Q: What does r²SCAN give for Pb substituting for Si (site 2 of 2) in Ti4Pt4GeSi3 (space group I-42m) (1 in 6)?
A: The lattice parameter a is 5.937 angstrom, the cell parameter along the c axis is 11.90 angstrom, the average of the 4 shortest interatomic distances from the doping site is 2.700 angstrom and the lattice volume change on a per-atom basis is 2.803 %.

Measurements on CuMoO4 (P-1) find a = 4.737, b = 4.872, c = 5.864 Å (crystal structure determination, on the paper's own axes).
Q: What does GGA-PBEsol give for CuMoO₄-III (space group P-1) (remark: not the ground state)?
A: The lattice parameter a is 4.700 angstrom, the unit-cell parameter b is 4.844 angstrom and the cell parameter along the c axis is 5.870 angstrom.

Q: What does HSE give for I incorporated on the Br sublattice (IBr) in ScBi₂S₄Br (space group C2/m) (1 in 6)?
A: The lattice parameter a is 12.71 angstrom, the unit-cell parameter b is 3.834 angstrom, the cell parameter along the c axis is 9.710 angstrom, the average of the 14 shortest interatomic distances from the doping site is 3.760 angstrom and the lattice volume change on a per-atom basis is 1.077 %.

Q: What does r²SCAN give for Ge incorporated on the Ga sublattice (GeGa) in Zr₂GaC (space group R3m) (1 in 7)?
A: The lattice parameter a is 3.320 angstrom, the cell parameter along the c axis is 21.32 angstrom, the average of the 13 shortest interatomic distances from the doping site is 3.232 angstrom and the lattice volume change on a per-atom basis is -0.484 %.

Q: What does r²SCAN give for YRu₆As₄ (space group P-6m2)?
A: The lattice parameter a is 7.127 angstrom and the cell parameter along the c axis is 3.830 angstrom.

Q: What does r²SCAN give for Ta incorporated on the Ca sublattice (TaCa) in CaCo₅ (space group P6/mmm) (1 in 6)?
A: The lattice parameter a is 4.951 angstrom, the cell parameter along the c axis is 3.883 angstrom, the average of the 18 shortest interatomic distances from the doping site is 2.966 angstrom and the lattice volume change on a per-atom basis is -2.318 %.

Task: estimate the GGA-PBEsol result for PtSeTe (space group C2/m).
Answer: lattice parameter a 12.18 angstrom, unit-cell parameter b 3.897 angstrom and cell parameter along the c axis 6.741 angstrom

Q: What does r²SCAN give for La substituting for Ba (16-fold site) in Ba5Al6 (space group P-6m2) (1 in 15)?
A: The lattice parameter a is 6.049 angstrom, the cell parameter along the c axis is 11.21 angstrom, the average of the 16 shortest interatomic distances from the doping site is 3.924 angstrom and the lattice volume change on a per-atom basis is -1.323 %.

Task: estimate the r²SCAN result for S incorporated on the Se sublattice (SSe) (next to 3 Cd and 1 Zn) in ordered Cd₀.₇₅Zn₀.₂₅Se₀.₅Te₀.₅ (space group Pm) (1 in 8).
Answer: lattice parameter a 7.226 angstrom, unit-cell parameter b 4.392 angstrom, cell parameter along the c axis 7.572 angstrom, average of the 4 shortest interatomic distances from the doping site 2.536 angstrom and lattice volume change on a per-atom basis -0.794 %

Q: What does HSE give for TlScO₂ (space group Ima2)?
A: The lattice parameter a is 6.152 angstrom, the unit-cell parameter b is 8.461 angstrom, the cell parameter along the c axis is 5.628 angstrom, the density is 6.379 g/cm3, the mean NN distance is 2.133 angstrom and the average bond length from Tl to its 3 closest atoms is 2.626 angstrom.

Measurements on AgInSe2 (chalcopyrite, I-42d) find a density of 5.8 g/cm³.
Task: estimate the HSE result for orthorhombic AgInSe₂.
Answer: lattice parameter a 7.392 angstrom, unit-cell parameter b 8.688 angstrom, cell parameter along the c axis 7.057 angstrom, density 5.578 g/cm3, mean NN distance 2.614 angstrom and shortest interatomic distance 2.593 angstrom

In the lab, AgAlO2 (Pna21) shows a = 5.431, b = 6.98, c = 5.375 Å (diffraction, on the paper's own axes).
Q: What does r²SCAN give for orthorhombic AgAlO₂?
A: The lattice parameter a is 5.393 angstrom, the unit-cell parameter b is 6.970 angstrom and the cell parameter along the c axis is 5.418 angstrom.